Calculated properties

[PBEsol+D3(BJ)] Zn₂PBr (P3m1), 2D slab, 3-layer: energy of cleavage = 0.5 J/m2
[HSE06@PBE] LiF (Fm-3m): calculated E_g = 11.5 eV [measured: band gap 13.7 eV (single crystal, optical absorption)]
[WC] Ga₂AlP₃ (P3m1), (112̄0) face, 7.7 Å thick film (remark: doubtful: it includes the strain energy of another functional's geometry): γ_surf = 0.9 J/m2
[PBE] Fe (Fm-3m), (111) surface, 3.9 Å film (remark: doubtful): workfunction = 3.9 eV [measured: Fe (Im-3m): work function 4.81 eV ((111) face)]